Q: What does optB88-vdW give for Sn4S3Te (Amm2, orthorhombic) (biaxially strained by +1.6% in the (100) plane)?
A: The volume is 27.9 Å³/atom.

Q: What does r2SCAN give for Tl2PdSe2 (Immm, orthorhombic)?
A: The volume is 26.7 Å³/atom.

Q: What does r2SCAN give for Rh2CoNiAl4 (P4/mmm, tetragonal)?
A: The volume is 12.4 Å³/atom.

Task: estimate the vdW-DF result for CoNi3Si8 (Cmmm, orthorhombic) (biaxially strained by +0.75% in the (010) plane).
Answer: volume 14.1 Å³/atom

Q: What does PBEsol give for Li2Ta2SeTe3 (P3m1)?
A: The volume is 20.8 Å³/atom.

Task: estimate the r2SCAN result for FeCo4Sn5 (P4/mmm).
Answer: volume 15.4 Å³/atom

Task: estimate the r2SCAN+rVV10 result for Co2As (dicobalt arsenide) (I4/mmm, tetragonal).
Answer: volume 12.5 Å³/atom
As measured, Co2As (P-62m) has a volume of 12.40 Å³/atom (diffraction).

Task: estimate the r2SCAN result for Zr2Ir3CuSi4 (P-4m2, tetragonal).
Answer: volume 15.5 Å³/atom

Q: What does HSE06+D3 give for C2H4N2Se2 (P2_1/c, monoclinic)?
A: The volume is 13.9 Å³/atom.

Q: What does MACE-MPA-0 (machine-learned potential) give for YScIn2N4 (R3m, rhombohedral)?
A: The volume is 13.1 Å³/atom.

Task: estimate the vdW-DF3-opt1 result for C4H3F2N (Pbca, orthorhombic) (at 1 GPa).
Answer: volume 9.2 Å³/atom
Experimentally, C4H3F2N (Pbca) at ambient pressure has a volume of 10.40 Å³/atom (120 K, diffraction).

Task: estimate the r2SCAN result for MgCu5Sn (P4/mmm, tetragonal).
Answer: volume 14.7 Å³/atom